First-principles data

DFT (PBE) gives vanadium(III) borate [C2/c, no. 15] a largest site-resolved magnetic moment of 1.41 μ_B, a saturation magnetisation μ_0M_s of 0.00 T and an E(lowest non-FM order) − E(FM) of -2.8 meV per magnetic atom. As measured, VBO3 (R-3c) has a saturation moment per atom of 0.362 μB (single crystal, static magnetisation).
DFT (PBE) gives ordered EuMg0.5Zn0.5 [Fm-3m, no. 225] a largest site-resolved magnetic moment of 6.88 μ_B, a saturation magnetisation μ_0M_s of 0.00 T, an absolute spin polarisation at the Fermi level of 0.0 % and an E(lowest non-FM order) − E(FM) of -38 meV per magnetic atom.
r2SCAN+rVV10 predicts that MnNaP [P4/nmm, no. 129] has a largest site-resolved magnetic moment of 3.73 μ_B, a saturation magnetisation μ_0M_s of 0.00 T and an E(lowest non-FM order) − E(FM) of -546.1 meV per magnetic atom. Measurements on MnNaP (P4/nmm) find an ordered moment of 3.63 μB (powder, for Mn, 15 K, neutron diffraction).
r2SCAN+U gives CoBrF [I2_12_12_1, no. 24] a largest site-resolved magnetic moment of 2.49 μ_B, a saturation magnetisation μ_0M_s of 0.00 T and an E(lowest non-FM order) − E(FM) of -16 meV per magnetic atom.